| formula | symmetry | case | experiment | theory | result |
|---|---|---|---|---|---|
| ScAl3N4 | Pmm2 | - | - | GW (G0W0 from PBEsol) | calculated direct band gap 4.274 eV |
| ZnV₂O₆ | C2 | pressure: 5 GPa | ZnV2O6 (C2) at ambient pressure: volume 11.07 Å³/atom (diffraction) | r²SCAN | V/N 10.4 Å³/atom |